Calculated properties

- Sc₄SbAs₃H [Pmm2, no. 25], nonmagnetic calculation: r²SCAN+rVV10 cell volume per atom 19.7 Å³/atom
- beta-BaAlF₅: DFT-r2SCAN cell volume per atom 13.5 Å³/atom [measured: volume = 13.59 Å³/atom (diffraction)]
- Al₃MoO₆ [R32, no. 155]: r²SCAN+U G-modulus 137 GPa, Young modulus 345 GPa
- AgBi₂TaTe₂O₁₀ [P-1, no. 2], (11-1) facet: DFT-r2SCAN γ_surf 0.43 J m⁻²
- LiGaTe₂ [Pna2₁, no. 33]: DFT-r2SCAN crystallographic density Dx 4.57 g/cm3, decomposition energy ΔEd (compound minus competing phases) -26 meV/atom, cohesive energy of the solid 2.98 eV per atom
- Nb₄MoGe₅Sb₅ [P4/nmm, no. 129], (001) facet: RPBE RPBE ΔE_ads(*H) 0.02 eV, CH₃ adsorption energy (RPBE) 0.92 eV, RPBE-calculated ΔE_ads(H) − ΔE_ads(CH₃) -0.90 eV
- KSr₄P₂I₃ [P-3m1, no. 164]: DFT-HSE06 calculated smallest direct band-gap energy Eg,dir 2.60 eV
- Pb₂MnO₄ [P4₂/mbc, no. 135]: a learned potential, on a structure that the potential relaxed and DFT didn't MLIP-relaxed volume (no DFT relaxation) 15.03 Å³/atom, formation energy from a machine-learning potential on its own relaxed structure without DFT relaxation -1.463 eV per atom, ML-potential decomposition energy (negative if stable, structure relaxed by the potential and not by DFT) 22 meV/atom [measured: Pb2MnO4 (P-421c): volume = 14.98 Å³/atom (diffraction)]